Simulation summary

DFT-PBEsol gives tetragonal Li2SrSnS4 in I-42m (under uniaxial strain of +2.4% in the [100] direction) a c lattice constant of 7.752 Å, a density of 3.312 g/cm^3, a mean nearest-neighbour (NN) spacing of 2.500 Å, a shortest Li–neighbor distance in the first coordination shell of 2.448 Å, a distance from lithium to the furthest atom in its first coordination sphere of 2.499 Å and an average strain perpendicular to the loading direction of -0.707 %. Experiment gives unstrained Li2SrSnS4 (tetragonal, I-42m) a density of 3.296 g/cm³ (calculated from X-ray cell). Experiment gives unstrained Li2SrSnS4 (I-42m) a = 6.659, c = 7.918 Å (296 K, diffraction). WC predicts that In2GaAlO6 in P-6m2 has a direction-averaged hole mass m_h (harmonic mean) of 1.768 m₀. PBE+D3 predicts that hexagonal PbSiC2 in P63mc has a calculated E_g of 0.95 eV. AM05 gives orthorhombic Na2GeO3 (sodium germanate) in Cmc21 (at a pressure of 5 GPa) a direction-averaged hole mass m_h (harmonic mean) of 3.195 m₀. DFT-PBEsol gives tetragonal TiVO4 in I-4m2 (under uniaxial strain of +3.6% in the [001] direction, other dimensions fixed) a N(E) within ~0.2 eV of E_F of 0.564 states/eV per atom, a spin polarization near the Fermi level of 98.06 % and a maximum local spin moment of 0.970 μ_B. LAK predicts that Cd4SeSTe2 in Pm has a calculated min. direct gap of 0.752 eV. DFT-PBE gives CoNiSn in P3m1 a magnetic moment per atom of 0.23 μB/atom. DFT-PBE gives a freestanding sheet of SnCdSe2 (cell parameters taken from SnGeSe2) (remark: doubtful) a work function φ of 4.19 eV. CHGNet 0.3.0 (machine-learned potential) predicts that HfTiO4 in Pmn21 (+3% uniaxial strain along [010]) has an average volume per atom of 18.3 Å3/atom. PBE0@PBE gives rhombohedral ordered AlAs0.5Sb0.5 in R3m a calculated min. direct gap of 1.709 eV. DFT (r2SCAN) gives orthorhombic LiCuCoO2 in Pnma a magnetic moment per atom of 0.00 μB/atom. PET-OMAD-S+D3(BJ) (machine-learned potential) gives CdZrO2Br2 in P4mm an average volume per atom of 17.6 Å3/atom. DFT-PBEsol gives monoclinic SiO2 (silicon dioxide) in C2/c (under uniaxial strain of -4.5% in the [010] direction) an average strain perpendicular to the loading direction of -1.217 %. PET-MAD-S 1.6 (machine-learned potential) gives ZnIn2Se4 in Aem2 (-2.4% biaxial strain in the (001) plane) a total energy per atom referenced to zero strain of 5.500 meV/atom and a ⟨σ_∥⟩ (tension positive) of -1.386 GPa. PET-OMat-S (machine-learned potential) predicts that monoclinic Hf2Zr5N7 in C2/m ((010) in-plane biaxial strain of +1.2%) has a total energy per atom referenced to zero strain of 4.423 meV/atom and a ⟨σ_∥⟩ (tension positive) of 4.948 GPa. PBE+D3(BJ) predicts that trigonal ordered WS0.5Se1.5 in P-3m1 has a formation enthalpy of -0.64 eV per atom.